Computed values

CuNbO3 in R3c by r²SCANh → cell volume per atom 11.0 Å^3/atom [lab value: CuNbO3 (C2/m): volume = 13.54 Å³/atom (diffraction)]
Hf6N5 in P6_3/mcm by DFT-r2SCAN → crystallographic density D_x 13.42 g/cm^3, atomisation energy per atom 7.18 eV atom⁻¹, total DOS at the Fermi energy 0.256 per eV per atom
cryolite-type Na3CuF6 in P2_1/c by DFT-r2SCAN → bulk modulus 55 GPa
Ga4ZrO8 in R-3m by DFT-r2SCAN → calculated E_g^dir 3.61 eV
Ti2NbSn in P4_2/mmc, (112)-oriented surface by DFT-r2SCAN → surface energy γ 1.79 J/m^2
HgZn4Se5 in P21, light: lamp, lifetime: 1, gap: HSE06, bands: semilocal, electron mobility: 410, hole mobility: 23, shift: 0.12 by HSE06, with r²SCAN's spin-orbit correction and a shift set by hand (remark: with an input set by hand) → calculated band gap E_g in the photovoltaic cell 1.88 eV
MgZr2SnO6 in R-3 by r²SCAN+rVV10 → crystallographic density D_x 4.84 g/cm^3, energy above the lowest-energy combination of other phases 141 meV per atom, atomisation energy per atom 6.47 eV atom⁻¹
Ti2Nb3Te4 in C2/m, nonmagnetic calculation by DFT-r2SCAN → formation enthalpy -0.62 eV atom⁻¹
LaAg3Sc2O6 in P6_3/mcm by DFT-r2SCAN → formation enthalpy -2.42 eV atom⁻¹
Ge6AsTe6Br3 in R3m, carriers: electrons by DFT-HSE06 → minimum eigenvalue of the electron effective mass tensor at the HSE06 level 0.56 m0, HSE06 conduction-band effective mass in the heavy-mass direction 0.56 m0, assured conduction-band density of states effective mass at the HSE06 level 0.72 m0, electron Fermi-surface complexity factor calculated with the HSE06 hybrid functional 1.5, assured n-type complexity factor calculated with the HSE06 hybrid functional 1.5, smallest HSE06-calculated vertical energy difference between the electron band and the next band near the CB edge 0.02 eV
TiGeRuO6 in P2_1 by DFT-r2SCAN → maximum local magnetic moment 1.04 μ_B
Cu3SiTe in P2/c by r²SCAN+rVV10 → cell volume per atom 16.7 Å^3/atom
FeSc2AlO6 in P31m by r²SCAN+U → crystallographic density D_x 4.17 g/cm^3, energy above the lowest-energy combination of other phases 23 meV per atom
Sc6Mn3Ni7Ga2 in C2/m by LDA, by the generalised Bloch theorem → spin-spiral stabilisation energy relative to the most stable collinear order (generalised Bloch theorem) 0.0 meV per magnetic atom
Ag3PtSbTe4 in P21 by r²SCAN+rVV10 → formation enthalpy -0.17 eV atom⁻¹
K4Al3Si3O12 in P-43n by DFT-r2SCAN (remark: the magnetic order is undecided) → maximum local magnetic moment 0.01 μ_B, spontaneous magnetization 0.03 T, magnitude of the spin polarization at the Fermi level 21 %
kesterite Cu2ZnGeS4 in I-4, element: S by the Bethe-Salpeter equation for an X-ray absorption spectrum (on r²SCAN's bands) → BSE-calculated cross-section σ at the first peak of the sulfur K-edge NEXAFS spectrum 0.19 Mb
quartz-type boron orthophosphate in P3_121 by DFT-HSE06 → net spin moment 0.00 μB per atom
BePN2 in C2/m by DFT-HSE06 → calculated E_g^dir 4.38 eV
LiCrB2O5(OH) in P-1 by r²SCAN+U → crystallographic density D_x 3.55 g/cm^3, energy above the lowest-energy combination of other phases 100 meV per atom
Zr2MoO7 in P2_1/c by r²SCAN+rVV10 → crystallographic density D_x 5.36 g/cm^3, energy above the lowest-energy combination of other phases 49 meV per atom, atomisation energy per atom 6.86 eV atom⁻¹, total DOS at the Fermi energy 0.06 per eV per atom
SrMgPF in Pnma by DFT-r2SCAN → formation enthalpy -2.17 eV atom⁻¹
Ni9Ge in P4/mmm, (001)-oriented surface by DFT-r2SCAN → surface energy γ 2.11 J/m^2
AsSe2 in P2_1 by r²SCAN+rVV10 → cell volume per atom 25.6 Å^3/atom